Calculated properties

| Crystal | Space group | System | Method | Remark | Result | measured |
|---|---|---|---|---|---|---|
| tetragonal Sr2PtH4 | I4/mmm, No. 139 | - | vdW-DF3-opt1 | - | softest optical mode frequency at q = 0 (negative if unstable) 87.30 1/cm | - |
| K2ZnGeO4 | I-4 | - | BEEF-vdW | - | V/N 16.2 A^3/atom | - |
| Ga3PAs2 | I-4m2 | - | vdW-DF-cx | - | V/N 22.6 A^3/atom | - |
| rhombohedral barium hexafluoroiridate(IV) | R-3m, No. 166 | +0.75% isotropic strain within the (11-20) plane | DFT (LDA) | - | calculated band-gap energy 0.00 eV | - |
| trigonal silicon phosphide | P-3m1, No. 164 | - | HSE12s | - | calculated band-gap energy 0.93 eV | SiP (Cmc21): band gap = 1.71 eV |
| anatase-type zirconia | - | -1.2% isotropic strain within the (110) plane | DFT-HSE06 | - | calculated band-gap energy 5.51 eV | unstrained ZrO2 (phase not stated): band gap = 5.6 eV |
| rhombohedral CuSnAsSb | R3m, No. 160 | - | DFT-HSE06 | - | DOS within ~0.2 eV of E_F 0.376 states/eV per atom; mean Fermi speed 6.257 10⁵ m/s | - |
| cubic boron phosphide | - | +1% [110] uniaxial strain | GFN1-xTB (tight binding) | - | E_strained − E_unstrained 1.206 meV per atom; applied uniaxial stress (σ > 0 for tension) 3.199 GPa | - |
| orthorhombic lanthanum sulfide chloride | Pnma, No. 62 | - | EV93 | - | average electronic part of the relative permittivity 5.828; n_avg (long-wavelength limit, mean over directions) 2.414 | - |
| rhombohedral ordered InAs0.8Sb0.2 | R3m, No. 160 | at 0.5 GPa | DFT-PBEsol | - | softest optical mode frequency at q = 0 (negative if unstable) 26.40 1/cm | - |
| tetragonal LaMo2Si2C | P4/mmm, No. 123 | - | HSE12s | - | softest optical mode frequency at q = 0 (negative if unstable) 132.8 1/cm | - |
| Sn3GeS8 | P1 | - | DFT-PBEsol | - | m_h* (harmonic average over directions) 0.705 m0; isotropic shear modulus μ (Hill approximation) 9.76 GPa; E_VRH 24.02 GPa; largest normal-mode wavenumber at the simulation cell's Brillouin-zone center 393.9 1/cm; ΔH_mix relative to SnS2 (Pna21) and GeS2 (Pna21) -1.351 meV per atom; Poisson's ratio (Voigt–Reuss–Hill average) 0.231 | - |
| Sr2Mg2Pd2SnGe3 | C2 | - | DFT-r2SCAN | - | mass per unit volume 5.864 g/cm^3; average nearest-neighbor distance 2.757 Å; cell length a 6.208 Å; lattice parameter b 11.34 Å; length of lattice vector c 6.223 Å; conventional unit-cell parameter β 90.59 ° | - |
| tetragonal dizirconium silicide | I4/mcm, No. 140 | in the unit cell of Zr2Ge | DFT-r2SCAN | - | average nearest-neighbor distance 2.803 Å; ⟨d⟩ from the Si site to its 10 NNs 2.823 Å | - |
| tetragonal Ba2TaO4 | I4/mmm, No. 139 | at 4 GPa | r2SCAN+D3(BJ) | - | DOS within ~0.2 eV of E_F 0.286 states/eV per atom | - |
| tetragonal ZnBeSi2As4 | I-4, No. 82 | - | PET-MAD-S 1.6 (machine-learned potential) | - | softest optical mode frequency at q = 0 (negative if unstable) 103.6 1/cm; lattice thermal conductivity at room temperature, averaged over x, y and z 40.85 W/mK; phonon thermal conductivity κ_ph in the plane normal to c at room temperature 42.49 W/mK; c-axis lattice thermal conductivity at room temperature 37.59 W/mK; average κ_L at room temperature (isotopically pure) 42.87 W/mK | - |
| Zr2Co | I4/mcm | - | DFT-HSE06 | - | DOS within ~0.4 eV of E_F 0.729 states/eV per atom; largest normal-mode wavenumber at the simulation cell's Brillouin-zone center 211.9 1/cm | - |
| monoclinic Lu2InSn3O6 | C2/m, No. 12 | -2% isotropic strain within the (010) plane | HSEsol+SOC | - | calculated band-gap energy 0.00 eV | - |
| tetragonal Y2BiO2 | I4/mmm, No. 139 | - | DFT (LDA) | - | DOS within ~0.2 eV of E_F 0.122 states/eV per atom | - |
| Ta2N | P63/mmc | on the lattice of Re2N | DFT-r2SCAN | - | DOS within ~0.2 eV of E_F 0.406 states/eV per atom | - |
| tetragonal FeCo2NiN | P4/mmm, No. 123 | - | PBEsol+DMFT | - | long-time d-shell moment in the paramagnet (maximum over sites) 2.135 Bohr magnetons; largest instantaneous d-shell moment m_inst 2.526 Bohr magnetons | - |
| orthorhombic ordered Ga0.2Al0.8N | Imm2, No. 44 | - | DFT-r2SCAN | - | cell length a 3.109 Å; lattice parameter b 15.54 Å; length of lattice vector c 4.393 Å; mass per unit volume 3.875 g/cm^3; average nearest-neighbor distance 1.894 Å | - |
| SrHfO3 | R-3 | +2% biaxial strain in the (0001) plane | DFT-HSE06 | - | calculated band-gap energy 5.96 eV | unstrained SrHfO3 (cubic perovskite, Pm-3m): band gap = 6.1 eV |
| β-GaSe | P63/mmc | +0.75% uniaxial strain along [1-100] | r2SCAN+D3(BJ) | without LO-TO splitting | top zone-centre optical mode 310 1/cm | unstrained GaSe (hexagonal layered (beta), P63/mmc): highest zone-centre phonon = 306.4 cm⁻¹ (single crystal, Raman scattering) |
| tetragonal Cs2PtH4 | I4/mmm, No. 139 | - | DFT-HSE06 | - | V/N 24.7 A^3/atom | - |
| monoclinic HgN2 | C2/m, No. 12 | - | DFT-PBEsol | - | m_h* (harmonic average over directions) 0.493 m0 | - |
| M-type lutetium tantalate | - | -1% [001] uniaxial strain | DFT-r2SCAN | - | distance from tantalum to the furthest atom in its first coordination sphere 1.940 Å; ⟨ε_⊥⟩ 0.312 % | - |
| trigonal Hf2TiSSe5 | P3m1, No. 156 | - | rVV10 | - | V/N 24.2 A^3/atom | - |
| triclinic selenium monosulfide | P1, No. 1 | -1.5% isotropic strain within the (010) plane | rVV10 | doubtful: it relaxed to a cell whose proportions differ from the given one's by over 8% | softest optical mode frequency at q = 0 (negative if unstable) 67.10 1/cm | - |
| monoclinic aluminum vanadate | C2/m, No. 12 | - | r2SCAN+rVV10 | doubtful | m_h* (harmonic average over directions) 3.169 m0 | - |
| orthorhombic AlAg | Pmmn, No. 59 | - | DFT-PBEsol | - | V/N 16.1 A^3/atom | AlAg (R-3m): volume = 17.18 Å³/atom (diffraction) |
| rhombohedral magnesium germanium nitride | R-3m, No. 166 | - | vdW-DF2 | - | formation energy from the elements -0.16 eV/atom | - |